DFT results

Compound, Space group, Theory, Result, measured
Ni4BaSb12, "Im-3, no. 204", r2SCAN, partial DOS of Ba 5d states at EF per eV and Ba atom 0.41; partial DOS of Ni 3d states at EF per eV and Ni atom 0.89; partial DOS of Sb 5s states at EF per eV and Sb atom 0.11; partial DOS of Sb 5p states at EF per eV and Sb atom 0.46, -
PtIr2V, "P4/mmm, no. 123", r2SCAN, "ωp 5.98 eV; vF,rms 5.34 ×10⁵ m/s; λ × ρ0 8.05 ×10⁻¹⁶ Ω m²; minimum unscreened plasma frequency 5.98 eV; maximum plasma frequency 5.99 eV; resistivity scaling figure of merit ρλ for the best axis 7.94 ×10⁻¹⁶ Ω m²", -
V2Ga2O7, "C2/c, no. 15", r2SCAN+U, average atomic basin volume of gallium from Bader analysis 7.9 Å^3; average atomic basin volume of vanadium from Bader analysis 7.8 Å^3; average atomic basin volume of oxygen from Bader analysis 14.2 Å^3, -
HgCdS2, P21/m, r2SCAN+rVV10, effective mass of electrons 0.20 m_e, -
Mg2Rh5SiP2, P4/mbm, r2SCAN, average atomic basin volume of magnesium from Bader analysis 5.4 Å^3; average atomic basin volume of rhodium from Bader analysis 18.0 Å^3; average atomic basin volume of silicon from Bader analysis 13.5 Å^3; average atomic basin volume of phosphorus from Bader analysis 13.5 Å^3, -
Bi2Ge2Te5, "R3m, no. 160", r2SCAN+rVV10 shifted to the HSE06 gap, refractive index extrapolated to infinite wavelength 5.61; optical permittivity ε_opt 31.5; n(589 nm) 6.20; optical anisotropy Δn in the long-wavelength limit 0.281; 589 nm birefringence 0.272; absorption threshold for vertical transitions at α = 1 μm⁻¹ 0.55 eV, -
Tm5NiPb3, P63/mcm, r2SCAN, "resistivity × MFP, worst axis 33.9 ×10⁻¹⁶ Ω m²", -
AuRhY2C, "P4/mmm, no. 123", r2SCAN, distance between the nearest rhodium and carbon atoms 1.92 Å; distance between the nearest yttrium and carbon atoms 2.49 Å; distance between the nearest yttrium and gold atoms 3.15 Å, -
ordered La3PTe1.5S0.5, "C2/m, no. 12", r2SCAN+rVV10, real relative permittivity (n² − k²) at 633 nm 3.7; imaginary part of the dielectric function at 633 nm 1.9, -
TaB2, I41/amd, r2SCAN, unscreened free-electron (Drude) plasma energy 8.92 eV; lowest principal unscreened plasma frequency 8.48 eV; negative of the ratio of the real to the imaginary part of the permittivity at 633 nm 1.3; solar absorptivity of the opaque material 20 %; VLT (10 nm film) 23 %; hyperbolic bandwidth 0.00 eV, -
RhRu2, "C2/m, no. 12", r2SCAN, Ru 4d orbital occupancy per atom 7.1; mean energy of the filled ruthenium 4d states measured from the Fermi level -3.29 eV; Rh 4d orbital occupancy per atom 8.1; mean energy of the filled rhodium 4d states measured from the Fermi level -3.47 eV, -
Ti5Si, R32, r2SCAN, "ωp 2.60 eV; vF,rms 2.42 ×10⁵ m/s; λ × ρ0 18.6 ×10⁻¹⁶ Ω m²; minimum unscreened plasma frequency 2.19 eV; maximum plasma frequency 2.78 eV; resistivity scaling figure of merit ρλ for the best axis 16.7 ×10⁻¹⁶ Ω m²", -
BaSrMgSbP, Cmc21, r2SCAN+rVV10 shifted to the HSE06 gap, refractive index na at 589 nm 3.11; RI at 589 nm (along b) 3.50; refractive index along the c axis at 589 nm 3.55, -
TaTiBiO6, "P-31c, no. 163", r2SCAN, energy spacing of the two uppermost valence bands 1.20 eV, -
HfAm6O12, "R-3, no. 148", r2SCAN, O 2p orbital occupancy per atom 4.7; mean energy of the filled oxygen 2p states measured from the Fermi level -3.94 eV, -
Zn2Pd2Sc, "C2/m, no. 12", r2SCAN, Sc 3d orbital occupancy per atom 1.9; mean energy of the filled scandium 3d states measured from the Fermi level -2.58 eV; Pd 4d orbital occupancy per atom 9.4; mean energy of the filled palladium 4d states measured from the Fermi level -3.50 eV; Zn 3d orbital occupancy per atom 10; mean energy of the filled zinc 3d states measured from the Fermi level -7.46 eV, -
Sn2Pd3As, "Cmc2_1, no. 36", r2SCAN, real relative permittivity (n² − k²) at 633 nm -3.7; imaginary part of the dielectric function at 633 nm 21, -
SnZrS3, "P2_1/m, no. 11", r2SCAN+rVV10, cell volume per atom 24.0 Å³ per atom, "SnZrS3 (Pnma): volume = 23.63 Å³/atom (295 K, diffraction)"
AgCa2AtO6, "R3, no. 146", HSE06, theoretical minimum vertical gap between the valence and conduction bands 0.56 eV; theoretical band gap with SOC 0.53 eV; theoretical spin-orbit-corrected direct band-gap energy 0.55 eV, -
ReRbH2Cl8, "P-1, no. 2", r2SCAN+rVV10, me* at 14° from b 2.1 m_e; electron eff. mass (17° off the (100) normal) 2.2 m_e, -
CaSc2O4, Cmcm, r2SCAN+SOC, spin-splitting energy ΔE (VB) 0.00 meV; spin-splitting parameter α of the valence band 0.00 eV Å; conduction-band spin splitting Δc 0.00 meV; spin-splitting coefficient αCB 0.00 eV Å, -
In5AuY6, "Cmmm, no. 65", r2SCAN, g(EF) 0.68 per eV per atom, -
RuNaF5, "C2/c, no. 15", r2SCAN, average atomic basin volume of sodium from Bader analysis 8.2 Å^3; average atomic basin volume of ruthenium from Bader analysis 10.9 Å^3; average atomic basin volume of fluorine from Bader analysis 16.2 Å^3, -
AgIrLa4, "F-43m, no. 216", r2SCAN, heat of formation -0.44 eV per atom, -
WCuBa2O6, "I4/mmm, no. 139", r2SCAN, hydrostatic pressure coefficient of the energy gap -29.9 meV/GPa; theoretical hydrostatic deformation potential of the gap (dE_g/dlnV) 3.59 eV; theoretical change in the smallest direct energy gap per unit volumetric strain 3.00 eV; logarithmic volume derivative of the magnetic moment 0.02; bulk modulus 120 GPa, -
TlLiCs2Br6, "Fm-3m, no. 225", HSE06, theoretical bandgap 1.61 eV, -
Ba2SrU3N8, R3m, r2SCAN shifted to the HSE06 gap, refractive index at 589 nm (E ⊥ c) 2.95; refractive index along the c axis at 589 nm 2.48, -
AuCu2Br8, "C2/m, no. 12", r2SCAN+U+rVV10, average net Bader charge per Cu atom 0.67 e; average net Bader charge per Au atom 0.55 e; average net Bader charge per Br atom -0.24 e, -
NbTaZnO6, "P2_12_12, no. 18", r2SCAN, band gap Eg neglecting spin-orbit coupling (r2SCAN) 3.91 eV, -
Y2Fe12P7, P-6, r2SCAN, average atomic basin volume of yttrium from Bader analysis 13.4 Å^3; average atomic basin volume of iron from Bader analysis 10.7 Å^3; average atomic basin volume of phosphorus from Bader analysis 15.7 Å^3, -
C15H30O4, "P1, no. 1", r2SCAN+rVV10, hydrostatic pressure coefficient of the energy gap 247 meV/GPa; theoretical hydrostatic deformation potential of the gap (dE_g/dlnV) -3.64 eV; theoretical change in the smallest direct energy gap per unit volumetric strain -3.93 eV; bulk modulus 14.7 GPa, -
La7AsCl12, "R-3, no. 148", r2SCAN+rVV10, cell volume per atom 31.2 Å³ per atom, -